DFT results

Ni4N [Pm-3m, no. 221]
functional: PBEsol
total magnetic moment per atom: 0.27 μ_B/atom

CoZrF6 [P-1, no. 2]
functional: r2SCAN+U
maximum local moment m_max: 2.66 μ_B
saturation magnetization: 0.00 T
energy by which FM order is favored over the best competing order: -1 meV per magnetic atom

Li2FeO3 [C2/c, no. 15]
functional: r2SCAN+U
heat of formation: -1.85 eV atom⁻¹

Na2MnReO6 [P-1, no. 2]
functional: r2SCAN
heat of formation: -1.94 eV atom⁻¹

Nb4BeB3 [Pmm2, no. 25]
functional: r2SCAN
crystal density: 7.26 g cm⁻³
decomposition energy (negative if stable): -3 meV/atom
atomisation energy per atom: 6.73 eV atom⁻¹
electronic density of states at the Fermi level N(E_F): 0.24 per eV per atom

BaCdSiS4 [I-4, no. 82]
functional: HSE06
calculated smallest valence-to-conduction band separation at the same k-point: 3.56 eV

TlCdI2Cl [Pmc21, no. 26]
functional: HSE06
calculated bandgap energy: 2.07 eV

LiEuCu2P2 [P-3m1]
functional: r2SCAN
heat of formation: -0.80 eV atom⁻¹

Fe2CoPdN [P4/mmm]
functional: r2SCAN
maximum local moment m_max: 2.84 μ_B
saturation magnetization: 0.00 T
unsigned degree of spin polarisation at E_F: 0.0 %
energy by which FM order is favored over the best competing order: -59 meV per magnetic atom

LaBe3As3 [P-31m, no. 162]
functional: r2SCAN
decomposition energy (negative if stable): 27 meV/atom

LiIrSi [Fdd2, no. 43]
functional: r2SCAN
heat of formation: -0.57 eV atom⁻¹

PtSi2As2 [P21, no. 4]
functional: r2SCAN
r2SCAN-calculated ε_inf: 19.63

BaSiB2O6 [Cc, no. 9]
functional: r2SCAN
cell volume per atom: 11.0 Å³/atom

NiMn2Cl6 [C2/m, no. 12]
functional: PBE
calculated bandgap energy: 0.56 eV

CuCd2O2Cl2 [I4/mmm, no. 139]
functional: r2SCAN+rVV10
cell volume per atom: 14.9 Å³/atom

La3Cu3Sb4 [I-43d, no. 220], gap: HSE06, wavelength: 589, thickness: 500
functional: an independent-particle absorption spectrum (r2SCAN, shifted to HSE06's gap)
calculated optical absorption edge minus bandgap: 0.18 eV
difference in optical absorption threshold between polarizations: 0.00 eV
absorption coefficient at 589 nm: 59.42 per μm
photovoltaic efficiency limit for an absorber thickness of 500 nm: 14.6 %
index of refraction at 589 nm: 4.61
birefringence at 589 nm: 0.000

LaOsSi [P4/nmm, no. 129]
functional: PBE
cell volume per atom: 21.8 Å³/atom

Ba2LuNbO6 [Fm-3m], start: r²SCAN
functional: G₀W₀@r2SCAN
smallest vertical quasi-particle gap at the G₀W₀ level with an r²SCAN reference: 4.87 eV
r2SCAN-based G0W0 direct–fundamental gap difference: 0.00 eV

antiperovskite Mn3CuN
functional: PBE
crystal density: 7.15 g cm⁻³
decomposition energy (negative if stable): 27 meV/atom
atomisation energy per atom: 4.25 eV atom⁻¹
electronic density of states at the Fermi level N(E_F): 0.89 per eV per atom

NaSbTeSe [Pm, no. 6]
functional: r2SCAN+rVV10
calculated bandgap energy: 0.29 eV

Li2ZnSiO4 [I-42m, no. 121]
functional: r2SCAN
calculated bandgap energy: 4.39 eV

YVB4 [Cmmm, no. 65]
functional: r2SCAN
total magnetic moment per atom: 0.00 μ_B/atom

Ba3Nb4O12 [P4/mmm, no. 123]
functional: r2SCAN
cell volume per atom: 14.0 Å³/atom

BaHgO2 [P63/mmc, no. 194]
functional: r2SCAN+rVV10
heat of formation: -1.79 eV atom⁻¹

LiCeMn4 [F222, no. 22]
functional: r2SCAN
heat of formation: 0.13 eV atom⁻¹

ScZnAl [Imma, no. 74]
functional: r2SCAN
total magnetic moment per atom: 0.00 μ_B/atom

K4ZnAs2 [R-3m, no. 166]
functional: r2SCAN+rVV10
cell volume per atom: 35.6 Å³/atom
lab value: volume 36.67 Å³/atom (293 K, diffraction)

anti-Ruddlesden-Popper Sr4P2O
functional: HSE06
cell volume per atom: 26.2 Å³/atom

V3Sn2Se2 [R-3m, no. 166]
functional: a learned potential, on a structure that the potential relaxed and DFT didn't
volume of the MLFF-optimized structure without DFT optimization: 18.47 Å³/atom
E_f (MLIP energy and geometry, not DFT-relaxed): -0.424 eV atom⁻¹
ML-potential decomposition energy (negative if stable, structure relaxed by the potential and not by DFT): 106 meV/atom

WReB2 [I41md]
functional: r2SCAN
heat of formation: -0.21 eV atom⁻¹

Pb5Ta2O8I4 [P1, no. 1]
functional: r2SCAN+rVV10
cell volume per atom: 22.6 Å³/atom

RbHgF3 [P4/mmm]
functional: HSE06
calculated smallest valence-to-conduction band separation at the same k-point: 5.17 eV